First-principles data

Sn2HfRuO6 (space group C2/m) by TPSS -> total magnetic moment per atom 0.20 μB per atom
Lu4ZrO4Se4 (space group C2/m) by GGA-PBE -> directional harmonic mean hole mass ⟨1/mh*⟩⁻¹ 0.439 m_0
211 MAX phase Zr2AlC, -1% strain applied along the [0001] axis by r²SCAN -> V/N 17.3 Å3/atom
Sc3GaC (space group Pm-3m) by GGA-PBEsol -> longitudinal sound speed in the polycrystalline material 7.458 km s⁻¹, shear sound speed (polycrystalline) 4.702 km s⁻¹, elastic Debye temperature θD 594.7 K
C1b MnCoSb by r²SCAN (remark: doubtful) -> lowest Γ-point phonon frequency excluding acoustic modes (imaginary reported as negative) 190.5 cm-1
B2 RuAl (space group Pm-3m) by r²SCAN -> V/N 13.3 Å3/atom; vs experimental value: volume 13.39 Å³/atom (diffraction)
AlV (space group P-6m2) by rVV10 -> computed band gap 0.00 eV
SrHfMn2Ga10 (space group Pmmm), biaxial ε∥ = +1.2%, (001) plane by LDA -> distance from manganese to the furthest atom in its first coordination sphere 2.466 angstrom, lattice strain Δd/d0 of the (001) planes -0.706 %
Ni, +0.8% strain applied along the [001] axis by EAM (force field) -> E_strain 0.279 meV/atom, uniaxial tensile stress (negative in compression) 1.117 GPa
VNbMo2O10 (space group P4mm) by GGA-PBE -> V/N 14.7 Å3/atom
SnGe3O8 (space group P2) by GGA-PBEsol -> εs 14.7
PbCaSb4O12 (space group P-31m), +2% strain applied along the [1-100] axis by GGA-PBEsol -> V/N 14.0 Å3/atom
FeTaS4 (space group P-6m2), (0001)-plane biaxial strain: +4.5%, cell clamped out of plane by rev-vdW-DF2 -> electronic DOS in a window of about ±0.2 eV centered on the Fermi energy 0.725 states/eV per atom, near-EF spin polarization -21.64 %, max. atomic spin moment ms 1.702 μB, E_strain 43.57 meV/atom, mean biaxial stress (tension positive) 7.925 GPa
SnO, free-standing 2D crystal, uniaxially strained by +1% along a shortest lattice vector by GGA-PBEsol -> E_strain -0.043 meV/atom, uniaxial stress as force per unit width (positive for tension) -0.064 N/m
cubic Laves phase Au2Pb by LDA -> V/N 20.6 Å3/atom; vs experimental value: volume 20.75 Å³/atom (diffraction)
Mg2SnSe6Te, free-standing 2D crystal by PW91 -> ΔEf -0.47 eV per atom